Simulation summary

| Compound | Symmetry | System | Functional | Remark | Result | observed |
|---|---|---|---|---|---|---|
| CB4Cl6O | R3m | - | HSE06+D3 | - | computed E_gap 5.41 eV | - |
| LiAlSiGeO6 | P2 | ε_biax = +0.5% in the (010) plane | HSE06 hybrid DFT | - | effective mass of electrons 0.51 mₑ | - |
| TaWCo6 | Pmm2 | ε_biax = -2% in the (001) plane | PBEsol+DMFT | - | computed E_gap 0.00 eV | - |
| tin telluride | P6_3/mmc | - | vdW-DF-cx | - | mean density of states in a window of roughly ±0.2 eV centred on EF 0.171 states/eV per atom; average band velocity magnitude at EF 5.753 10⁵ m/s | - |
| CdSnAsP | C2 | - | DFT (PBEsol) | - | mean density of states in a window of roughly ±0.4 eV centred on EF 0.095 states/eV per atom | - |
| Mg2Sc3MnS8 | R-3m | at 3 GPa | r2SCAN meta-GGA | - | total magnetic moment per atom 0.29 μB/atom | - |
| BaRh3Sn2 | P6/mmm | - | HSE06 hybrid DFT | - | atomic volume 20.9 Å³/atom | - |
| hcp ruthenium | - | uniaxial strain ε = +0.75% along [11-20] | DFT (PBEsol) | - | atomic volume 13.4 Å³/atom | unstrained Ru (P63/mmc): volume = 13.57 Å³/atom (diffraction) |
| Zr5PbSe8 | C2/m | - | HSE06 hybrid DFT | - | computed E_gap 0.00 eV | - |
| CdCuZn2O4 | P2/m | - | MACE-MPA-0 (machine-learned potential) | without LO-TO splitting | maximum zone-center phonon frequency (no LO-TO splitting) 475 cm-1 | - |
| Sc3GeN | Pm-3m | pressurized to 3 GPa | DFT (PBEsol) | - | atomic volume 15.7 Å³/atom | - |
| La4GeAsTe2 | P2/m | +1% equibiaxial strain in (010), other strain components zero | r2SCAN meta-GGA | - | mean distance to the closest neighbouring atom 3.149 angstrom; shortest Te–neighbor distance in the first coordination shell 3.323 angstrom; maximum first-shell bond length around tellurium 3.362 angstrom | - |
| Sn2Ta2O7 | C2/m | ε_biax = +3% in the (001) plane | DFT (PBEsol) | - | computed smallest direct gap 1.869 eV | - |
| GdSn3 | P4/mmm | - | DFT (PBEsol) | - | atomic volume 25.1 Å³/atom | GdSn3 (Pm-3m): volume = 25.46 Å³/atom (diffraction) |
| KMoBr6 | R-3m | - | PBEsol+SOC | - | total magnetic moment per atom 0.12 μB/atom | - |
| C16H24I4CuN2 | C2 | - | TPSSh | - | total magnetic moment per atom 0.02 μB/atom | - |